{"formula": "MoY2O6", "sg": "I-42m", "xc": "DFT (r2SCAN)", "formation enthalpy [eV atom⁻¹]": -3.13}
{"formula": "TlYB2O6", "sg": "R-3", "xc": "a learned potential, quasi-harmonic to first order, on a structure that the potential relaxed and DFT didn't", "average linear thermal expansion coefficient at 300 K (machine-learning potential) [×10⁻⁶ K⁻¹]": 3.1, "mean linear thermal expansion coefficient from 300 to 1000 K predicted by a machine-learning potential [×10⁻⁶ K⁻¹]": 4.2, "MLIP-predicted mode-averaged Gruneisen parameter at T = 300 K": 0.59, "(∂P/∂T)_V at 300 K from a machine-learned interatomic potential [MPa/K]": 1.37, "αa(300 K) from a machine-learned interatomic potential [×10⁻⁶ K⁻¹]": -1.0, "linear thermal expansion coefficient along the b axis at 300 K from a machine-learned potential [×10⁻⁶ K⁻¹]": -1.0}
{"formula": "Al2SrAs2O7", "sg": "R32", "xc": "DFT (r2SCAN)", "formation enthalpy [eV atom⁻¹]": -2.53}
{"formula": "AlNiV", "sg": "Cmcm", "xc": "DFT (r2SCAN)", "V/N [Å³/atom]": 12.4}
{"formula": "Mg2AgIn8", "sg": "P4/mmm", "xc": "DFT (r2SCAN)", "bulk elastic modulus [GPa]": 46}
{"formula": "AlSiP3", "sg": "Pnma", "xc": "DFT (r2SCAN)", "shear modulus of elasticity [GPa]": 68, "Young's modulus [GPa]": 164}
{"formula": "ZnIn2SnP4", "sg": "I-42m", "xc": "r2SCAN+rVV10", "shear modulus of elasticity [GPa]": 38, "Young's modulus [GPa]": 97}
{"formula": "Sc2Sr2O5", "sg": "C2/m", "xc": "DFT (r2SCAN)", "magnetization M [μB per atom]": 0.00}
{"formula": "AgBO2", "sg": "Cc", "xc": "hybrid DFT (HSE06)", "theoretical minimum vertical gap between the valence and conduction bands [eV]": 2.83}
{"formula": "Li6O5PBr", "sg": "F-43m", "xc": "DFT (r2SCAN)", "shear modulus of elasticity [GPa]": 37, "Young's modulus [GPa]": 93}
{"formula": "BiAlB2O6", "sg": "R-3", "xc": "r2SCAN, harmonic", "min. optical phonon freq. at Γ (DFT-r2SCAN, neg. if imag.) [cm⁻¹]": 120, "ω_max(Γ) (r2SCAN, no LO-TO splitting) [cm⁻¹]": 1264, "r2SCAN minimum phonon frequency ω_min over cell-doubling modes (< 0 if imaginary) [cm⁻¹]": 61, "wavenumber of the largest imaginary mode at the r²SCAN level (written as negative, 0 if absent) [cm⁻¹]": 0, "maximum phonon frequency (r2SCAN) [cm⁻¹]": 1387, "avg. phonon freq. (DFT, r2SCAN) [cm⁻¹]": 538}
{"formula": "Hf2ZrGeO8", "sg": "I-42m", "xc": "hybrid DFT (HSE06)", "theoretical minimum vertical gap between the valence and conduction bands [eV]": 6.11}
{"formula": "TiCeGe", "sg": "I4/mmm", "xc": "DFT (r2SCAN)", "bulk elastic modulus [GPa]": 73}
{"formula": "CdZnTeSe", "sg": "R3m", "xc": "r2SCAN+rVV10", "formation enthalpy [eV atom⁻¹]": -0.64}
{"formula": "monoclinic MnLi2O3", "xc": "r2SCAN+U", "bulk elastic modulus [GPa]": 127}
{"formula": "Bi2MnEr6", "sg": "P-62m", "case": "j: 0.95, double counting: fixed, bands: r2scan, kelvin: 600", "xc": "r2SCAN+DMFT at 600 K with J = 0.95 eV and a fixed double counting", "remark": "4f levels left out", "DMFT magnetic-ion character of the band-edge states (lesser of the two edge values, 0 if there is no gap or a broad band defines it) [%]": 0.00}
{"formula": "orthorhombic lanthanum ferrite", "xc": "r2SCAN+U", "V/N [Å³/atom]": 12.2, "experimental value": "volume 12.11 Å³/atom (diffraction)"}
{"formula": "(01-18) Ga2Ta5C3 surface", "sg": "R-3m", "xc": "DFT (r2SCAN)", "WF [eV]": 3.87}
{"formula": "CaTh3N4", "sg": "Pm-3m", "xc": "r2SCAN+rVV10", "V/N [Å³/atom]": 16.7}
{"formula": "fluorite-type Ga2Pt", "xc": "DFT (r2SCAN)", "V/N [Å³/atom]": 17.4, "experimental value": "volume 17.21 Å³/atom (diffraction)"}
{"formula": "CrW7", "sg": "Im-3m", "xc": "OFR2", "mass density [g cm⁻³]": 18.25, "D(EF) [per eV per atom]": 0.47}
{"formula": "(101) Ti2Hf2C3 surface", "sg": "C2/m", "xc": "DFT (r2SCAN)", "WF [eV]": 3.49}
{"formula": "LaNi", "sg": "Cmcm", "case": "no spin", "xc": "DFT (r2SCAN)", "mass density [g cm⁻³]": 7.22, "atomisation energy per atom [eV atom⁻¹]": 4.56, "D(EF) [per eV per atom]": 0.80}
{"formula": "Sc6TeO12", "sg": "R-3", "xc": "hybrid DFT (HSE06)", "theoretical minimum vertical gap between the valence and conduction bands [eV]": 5.40}
{"formula": "Ga3Ti2Hf3", "sg": "P63/mcm", "xc": "DFT (r2SCAN)", "shear modulus of elasticity [GPa]": 88, "Young's modulus [GPa]": 216}
{"formula": "RuSr3O6", "sg": "R-3", "xc": "r2SCAN+U", "V/N [Å³/atom]": 15.8}
{"formula": "Cu2SnTe2S", "sg": "Cmc21", "xc": "DFT (r2SCAN)", "formation enthalpy [eV atom⁻¹]": -0.21}
{"formula": "(133) Mo5Nb surface", "sg": "Cmmm", "xc": "DFT (r2SCAN)", "WF [eV]": 3.94}
{"formula": "calcite-type GaBO3", "sg": "R-3c", "case": "(10-14) surface", "xc": "DFT (r2SCAN)", "E_surf [J/m2]": 0.87}
{"formula": "YLa3O6", "sg": "R-3", "xc": "DFT (r2SCAN)", "formation enthalpy [eV atom⁻¹]": -3.73}
{"formula": "gamma-Be2BO3F", "xc": "DFT (r2SCAN)", "V/N [Å³/atom]": 10.1, "experimental value": "Be2BO3F (C2/c): volume 10.13 Å³/atom (diffraction)"}
{"formula": "InNaO", "sg": "C2/m", "xc": "the RPA on the volume (on PBEsol's orbitals)", "V_RPA [Å³/atom]": 17.48}